Calculations on the (11-20) facet of trigonal AgSe2Y [P-3m1] (thickness t = 8.0 Å) with HSE06 hybrid DFT yield a calculated smallest direct gap of 2.656 eV.
Calculations on a sheet of Hf4S5SeTe2 [Pm] (2 layers) with HSE06+D3 yield a calculated smallest direct gap of 0.608 eV.
With HSE06 hybrid DFT, we obtain for a (110) film of CdZnS2 (about 10 Å thick ({21-30} on the underlying hexagonal axes), with O for the outermost S) a calculated smallest direct gap of 3.050 eV.
Calculations on the (010) surface of LaScNiS3 [P21/m] (5.6 Å film) with r2SCAN+rVV10 (remark: doubtful: the gap is so narrow that the bands may be crossed or inverted) yield a calculated smallest direct gap of 0.109 eV.
Calculations on the (010) facet of orthorhombic BeS2Zn [Pmc21] (thickness t = 6.3 Å) with HSE06 hybrid DFT yield a calculated smallest direct gap of 4.301 eV.
Calculations on the (010) facet of monoclinic AuBaScSe3 [P21/m] (thickness t = 6.1 Å) with HISS yield a calculated smallest direct gap of 2.168 eV.
Calculations on the (100) facet of tetragonal Ag2HgSe4Si [I-42m] (thickness t = 14.6 Å) with r2SCAN meta-GGA yield a calculated smallest direct gap of 0.741 eV.
With HISS, we obtain for the (010) surface of MgHg2Te3 [Cc] (6.9 Å film) a calculated smallest direct gap of 2.138 eV.
With HISS, we obtain for monoclinic Br4CaTl2 [C2/m] a calculated smallest direct gap of 4.738 eV and a hole mass (harmonic mean over directions) of 1.024 m_e.
Calculations on monoclinic Hf3PtS8 [P2/m] with r2SCAN meta-GGA yield a calculated smallest direct gap of 1.533 eV.
With HSEsol, we obtain for the (010) surface of Y2S2Se [Immm] (10.7 Å film) a calculated smallest direct gap of 3.028 eV.
With DFT (PBEsol), we obtain for the (001) facet of monoclinic S2Y [P21/c] (thickness t = 11.6 Å) a calculated smallest direct gap of 1.399 eV.
With HSEsol, we obtain for the (010) surface of Mg2Zn3SSe4 [Cm] (6.0 Å film) a calculated smallest direct gap of 3.267 eV.
With r2SCAN+SOC, we obtain for the (100) surface of Ca2Pd2Bi [C2/c] (9.7 Å film) a calculated smallest direct gap of 0.263 eV.
Calculations on monoclinic ordered Mg0.2Cd0.6Hg0.2Te [Cm] with HSE06 hybrid DFT yield a calculated smallest direct gap of 1.393 eV.
With HSE06@PBE, we obtain for the (010) facet of monoclinic Al2NP [Cm] (thickness t = 10.4 Å) a calculated smallest direct gap of 3.499 eV.
With HSE06 hybrid DFT, we obtain for orthorhombic AsAu2RbS4 [I222] a calculated smallest direct gap of 2.487 eV and a hole mass (harmonic mean over directions) of 0.780 m_e.
Calculations on a two-dimensional crystal of monoclinic ordered SnS0.25Se1.75 [Cm] (2 ML) with r2SCAN+D3(BJ) yield a calculated smallest direct gap of 1.127 eV.
With HSE06 hybrid DFT, we obtain for the (101) facet of tetragonal BaBi2Mg2 [I4/mmm] (thickness t = 13.2 Å) a calculated smallest direct gap of 1.124 eV.
Calculations on the (100) facet of tetragonal Cl5Fr2OTa [I4mm] (thickness t = 7.1 Å) with HSE06 hybrid DFT yield a calculated smallest direct gap of 4.307 eV.
Calculations on the (100) facet of orthorhombic Al2As3Ga [Pmn21] (thickness t = 6.0 Å) with DFT (PBEsol) yield a calculated smallest direct gap of 0.635 eV.
With HSE06+D3, we obtain for ScOCl [Pmmn] a calculated smallest direct gap of 6.031 eV.
Calculations on a sheet of MgI2 [P3m1] (4 layers) with HSEsol yield a calculated smallest direct gap of 4.755 eV.
Calculations on the (110) surface of Cd3HgSe4 [Pmn21] (11.3 Å film) with HSE06 hybrid DFT yield a calculated smallest direct gap of 1.870 eV.
Calculations on a two-dimensional crystal of rhombohedral F2O2U [R-3m] (3 ML) with HISS yield a calculated smallest direct gap of 6.444 eV and a hole mass (harmonic mean over directions) of 5.496 m_e.
With sX-LDA, we obtain for orthorhombic BeSSe2Zn2 [Imm2] a calculated smallest direct gap of 2.883 eV.
With sX-LDA, we obtain for the (010) surface of Sc2Ga3AlN6 [Cmmm] (6.4 Å film) a calculated smallest direct gap of 0.806 eV.
With r2SCAN+D3(BJ), we obtain for Cd3Hg2S4Te [Imm2] a calculated smallest direct gap of 0.304 eV.
Calculations on the (010) facet of monoclinic Al2O3 [P21/c] (thickness t = 12.0 Å) with HSE12s yield a calculated smallest direct gap of 5.372 eV. In experiments on bulk Al2O3 (R-3c), the band gap is 9.57 eV (at an unstated temperature, by vacuum ultraviolet spectroscopy).
Calculations on the (100) facet of tetragonal Ge2Sn [I-4m2] (slab thickness 8.4 Å, H-passivated) with DFT (PBEsol) yield a calculated smallest direct gap of 0.406 eV.
Calculations on the (100) surface of V2MoO6 [P42/mnm] (4.7 Å film) with HSE06 hybrid DFT yield a calculated smallest direct gap of 0.826 eV.
With HISS, we obtain for a two-dimensional crystal of rhombohedral Ga2I6Sn [R3] (2 ML) a calculated smallest direct gap of 3.180 eV.